rhombohedral Na3MoO3F3 [R3]
functional: DFT-r2SCAN
volume: 13.1 Å³ per atom
experiment: volume 13.31 Å³/atom (diffraction)